DFT results

r²SCAN gives the (100) surface of InI (space group Cmcm) (4.7 Å film) an ionization potential of 5.6 eV.
GGA-PBE predicts that neutral germanium on the silicon site (site 5 of 5) in Si5C3Ge2 (space group Cm) (supercell of 30 atoms) has a largest shift of a host atom of 0.089 Å.
LAK predicts that a 2D form of WMo3S8 has an ionization potential of 6.1 eV.
HSE06@PBE gives a 2D form of ε-InSe (space group P-6m2) (3-layer stack) a calculated band gap of 1.4 eV. Experimentally, InSe (P-6m2) has an optical gap of 1.9 eV (film, 2 layers, 300 K, photoluminescence).
HSE03 gives a 2D form of Sc2Ge2S5 (space group P-3m1) (2-layer stack) an electron affinity of 4.9 eV.
r2SCAN+rVV10 gives AlMo4Mg (space group C2/m) a density of states within about 0.4 eV of the Fermi level of 0.702 states/eV per atom.
vdW-DF-cx predicts that carbon-site nitrogen in Si5C (space group I-4m2) (1/5 substitution) has a density of states within about 0.4 eV of the Fermi level of 0.130 states/eV per atom.
PBE0 predicts that oxygen-site nitrogen (site 2 of 2) in CuAgNa2O4 (space group P-1) (1/12 substitution) has a calculated widest gap near the Fermi level of 2.960 eV, a calculated gap between filled and empty levels of 2.960 eV, a net spin moment of the cell of 1 μB and a largest spin moment on one atom of 0.729 μB.
PBE+D3(BJ) gives the (0001) surface of BiLi3 (space group P63/mmc) (d_slab = 8.5 Å) an electron affinity of 2.2 eV.
LAK gives a sheet of Sn2GeSe6 (space group P-31m) (2 layers) a calculated smallest direct gap of 1.074 eV.
revPBE predicts that TaCrC2 (space group P-6) has an energy of formation of 0.1 eV per atom.
WC gives Zn4MgS5 (space group R3m) (remark: doubtful: it includes the strain energy of another functional's geometry) an energy of formation of -1.0 eV per atom.
r2SCAN+D3(BJ) gives a 2D form of 1T-SnSSe (1-layer slab) (remark: doubtful) an ionization potential of 6.6 eV.
GGA-PBE predicts that the (001) surface of BiIn (space group P4/nmm) (d_slab = 5.0 Å) has a work function of 4.5 eV.
GGA-PBEsol gives a 2D form of Ti2STeSe2 a calculated band gap of 0.0 eV.
GGA-PBE predicts that the (10-10) surface of ZnMgO2 (space group R-3m) (d_slab = 5.3 Å) has a mean distance to the nearest neighbour of 1.928 Å, a distance between the film's outermost nuclei of 5.808 Å and a shortest distance between two atoms of 1.769 Å.
GGA-PBE predicts that the (110) surface of rock-salt TiN (space group Fm-3m) (4.5 Å film) has a work function of 3.3 eV. In experiments on TiN (Fm-3m), the work function is 4.7 eV.
EAM (force field) predicts that Ni3Fe2 (space group R-3m) has a volume of 11 Å³ per atom.
GGA-PBEsol predicts that carbon-site sulfur in NbVC2 (space group P-6m2) (1/18 substitution) has a lattice constant a of 2.948 Å, a lattice constant c of 5.541 Å, a mean distance from the doped site to its 6 nearest neighbours of 2.342 Å and a change in volume per atom of 2.034 %.
HSE06@PBE gives the (010) surface of Ga3AlP2As2 (space group Cm) (9.8 Å film) a calculated smallest direct gap of 1.968 eV.
GGA-PBEsol predicts that the (100) surface of LaSi2TaO8 (space group I-4m2) (d_slab = 3.4 Å) has a calculated smallest direct gap of 1.867 eV.
GGA-PBEsol gives the (10-11) surface of Ag (space group R-3m) (d_slab = 7.4 Å) a work function of 4.5 eV. Experimentally, Ag (phase not stated) has a work function of 4.64 eV (one particular crystal face).
r²SCAN predicts that SrBa2Si6N2O12 (space group P3) has a hole mass (harmonic mean over directions) of 2.082 m_e and an energy of mixing from Ba3Si6N2O12 and Sr3Si6N2O12 in the P-3 structure of 2.286 meV/atom.
LDA predicts that B20 CoGe has a volume of 12 Å³ per atom.